Calculated properties

r2SCAN+U predicts that Ga4V2O9 (P-3c1) has a net spin moment of 0.00 Bohr magnetons per atom. r2SCAN predicts that the AgHf2N(10-10) surface (P63/mmc) has an E_surf of 1.71 J/m². r2SCAN+U predicts that V2CaCs2O7 (P21/c) has a net spin moment of 0.00 Bohr magnetons per atom. RPBE predicts that the (110) facet of vasilite (Pd16S7) (slab: large) has a ΔE_ads(OOH) at the RPBE level of 3.798 eV. HSE06+D3 gives SnAl2CdAs4 (I-42m) an E_form of -0.33 eV per atom. r2SCAN predicts that the tantalum(IV) oxide(001) surface (P21/c) has an E_surf of 1.32 J/m². r2SCAN+rVV10 predicts that YHg (Pm-3m) has a modulus of rigidity (G) of 32 GPa and a Young's modulus E of 85 GPa. r2SCAN predicts that Sn3Rh9Ho3Si2 (P-62m) has an E_form of -0.95 eV per atom. r2SCAN predicts that the ZrHf2As(113) surface (Cmcm) has a WF of 3.59 eV. r2SCAN+U gives Mn3(PO4)2 (P21/c) a mean atomic volume of 12.1 Å^3/atom. When it is measured, the volume is 12.00 Å³/atom (diffraction). r2SCAN gives the VTa(111) surface (Cmmm) a WF of 4.68 eV. r2SCAN predicts that the (213) surface of Nb5GaSi2 (I4/mcm) (remark: on (213), next to Nb) has a DFT-r2SCAN reaction barrier for H2 dissociation from the adsorbed molecular precursor of 0.13 eV and an adsorption energy ΔE_ads of H2 dissociated into neighboring fragments, calculated with r2SCAN of -1.61 eV. DD-RSH-CAM with spin-orbit coupling gives ZrHfSrBaO6 (F-43m) a calculated band-gap energy of 6.18 eV. r2SCAN+rVV10 gives the ZrAsS(011) surface (Immm) a WF of 5.02 eV. r2SCANh predicts that Sn3CoAg8Te4S8 (Fmm2) has a calculated band-gap energy of 0.00 eV. r2SCAN predicts that Ga3Pd4La2 (Cmce) has a calculated density of 8.78 g/cm3, a signed distance to the hull of all other phases (positive above) of 38 meV/atom, a cohesion energy of 4.49 eV per atom and a total density of states (TDOS) at EF of 0.64 per eV per atom.